Calculated properties

| crystal | space group | case | method | remark | result | observed |
|---|---|---|---|---|---|---|
| Ni4W3NbGe4 | No. 6 | - | r²SCAN-L | - | electronic density of states near the Fermi level (within about 0.4 eV) 0.463 states/eV per atom | - |
| CoWGe | No. 189 | - | HSE12s | - | total magnetic moment per atom 0.40 Bohr magnetons per atom | - |
| Au4Si | C2221 | (001) surface, 3.9 Å film | HSE12s | - | theoretical E_gap 0.00 eV | - |
| marcasite-type RuP2 | No. 58 | - | PBEsol | - | cell volume per atom 14.3 Å3/atom | volume = 14.42 Å³/atom (diffraction) |
| HfZrNbS6 | P312 | sheet, 4 layers | r²SCAN+D3(BJ) | - | cleavage energy 0.41 J/m² | - |
| (001)-oriented AuPt5Ca6 surface | No. 71 | thickness t = 22.0 Å | HISS | - | electronic density of states near the Fermi level (within about 0.2 eV) 0.166 states/eV per atom | - |
| Ti2Zr3N5 | No. 12 | Hf_Zr (site 1 of 2), sublattice concentration 1/15 | PBEsol | - | electronic density of states near the Fermi level (within about 0.4 eV) 0.369 states/eV per atom | - |
| MgCa5Te6 | No. 12 | - | PBEsol | - | formation enthalpy -1.50 eV per atom | - |
| CsCl-type CuPd | - | Ir_Cu, sublattice concentration 1/16 | PBEsol | - | electronic density of states near the Fermi level (within about 0.4 eV) 0.900 states/eV per atom | - |
| Cs2K4I5Br | Amm2 | - | r²SCAN+D4 | - | hole effective mass m_h* harmonically averaged over directions 1.245 m0; formation energy referenced to the I4/mmm phases of CsK2Br3 and CsK2I3 10.36 meV per atom | - |
| (100)-oriented Ru2BaO6 surface | No. 55 | thickness t = 9.0 Å | mBEEF | doubtful: it includes the strain energy of another functional's geometry | specific surface energy 0.74 J/m² | - |
| NbTlBa2O6 | No. 12 | P_O (4-fold site), sublattice concentration 1/24 | HSE06 | - | theoretical largest energy gap near the Fermi level 1.688 eV; theoretical highest occupied to lowest unoccupied eigenvalue gap 1.688 eV; total spin moment per cell 1 μB; largest atomic spin magnetic moment 0.478 μB | - |
| NiCoLa2O5 | No. 2 | - | PBEsol | - | total magnetic moment per atom 0.21 Bohr magnetons per atom | - |
| (100)-oriented Bi2Mg surface | No. 12 | thickness t = 10.2 Å | vdW-DF3-opt2 | - | work function φ 4.42 eV | - |
| Be2SSe | No. 122 | Br_S, sublattice concentration 1/8 | PET-OMat-S (machine-learned potential) | - | ΔE_sub 1.91 eV | - |
| VTaO5 | No. 26 | neutral v_O (site 5 of 5), simulation box of 28 atoms | HSE06 | doubtful | theoretical largest energy gap near the Fermi level 1.314 eV | - |
| (110)-oriented CuTiZr2 surface | No. 123 | thickness t = 6.5 Å | PET-MAD-S 1.6 (machine-learned potential) | - | specific surface energy 1.82 J/m² | - |
| Y5Ge3 | No. 69 | Zn_Ge (9-fold site), sublattice concentration 1/12 | HSE06 | - | ΔE_sub 1.48 eV | - |
| Ni2RhSc3Si3 | No. 38 | - | PBEsol | - | cell volume per atom 14.7 Å3/atom | - |
| (010)-oriented Ru2Ag3LiO6 surface | No. 12 | thickness t = 8.9 Å | LDA | - | electronic density of states near the Fermi level (within about 0.2 eV) 0.563 states/eV per atom; spin polarization around the Fermi energy -11.58 %; largest atomic spin magnetic moment 0.964 μB | - |
| Pt2NbSeS2Te3 | No. 8 | - | r²SCAN+rVV10 | - | electronic density of states near the Fermi level (within about 0.4 eV) 0.497 states/eV per atom; formation energy referenced to the Cm phases of NbPt2Se3Te3 and NbPt2S3Te3 -8.783 meV per atom | - |
| In2Al | C2/c | Cd substituting for Al, 1 in 8 | PBEsol | doubtful | electronic density of states near the Fermi level (within about 0.4 eV) 0.407 states/eV per atom | - |
| Ga4RhIr2 | No. 139 | neutral H_i, supercell size: 28 atoms, reference: pure elements | vdW-DF2 | doubtful: it includes the strain energy of another functional's geometry | defect formation energy 1.03 eV | - |
| TaZr2HfSe8 | No. 12 | neutral V_Se (site 1 of 4), supercell size: 24 atoms, reference: pure elements | BEEF-vdW | doubtful: it includes the strain energy of another functional's geometry | defect formation energy 3.45 eV | - |